DFT results

At the r2SCAN+D4 level, the (010) surface of La2Te5 (space group Cmcm) shows a surface energy of 0.14 J/m2.
At the DFT (r2SCAN) level, monoclinic Ca16NiSi7O32 (space group Cm, #8) (remark: the magnetic order is undecided) shows a net magnetic moment of 0.07 μB/atom.
According to r2SCAN+rVV10, spinel disodium tungstate has a density of 5.29 g/cm³, an energy above competing phases of -73 meV/atom and a cohesive energy of 5.51 eV/atom.
At the G0W0 from r2SCAN level, monoclinic Zn3Ta2O8 (space group C2/c, #15) shows a computed band gap by G0W0 of 5.89 eV. In the lab, it shows a band gap of 4.5 eV (powder, UV-Vis diffuse reflectance).
At the hybrid DFT (HSE06) level, monoclinic Sr5CaNb36O96 (space group C2, #5) shows a computed band gap with spin-orbit coupling of 3.40 eV.
At the RPBE level, the (110) surface plane of full-Heusler Co2FeAl (slab: large) shows an adsorption energy of C by RPBE of 1.48 eV, an adsorption energy of O by RPBE of -0.45 eV and an adsorption energy of C less that of O by RPBE of 1.929 eV.
At the DFT (r2SCAN) level, monoclinic Sc4Al2O9 (space group P21/c, #14) shows a density of 3.63 g/cm³, an energy above competing phases of 86 meV/atom and a cohesive energy of 6.85 eV/atom.
According to DFT (r2SCAN), pyrochlore lutetium titanate has a density of 7.38 g/cm³, an energy above competing phases of 17 meV/atom and a cohesive energy of 7.02 eV/atom. When it is measured, the density is 7290 kg/m³.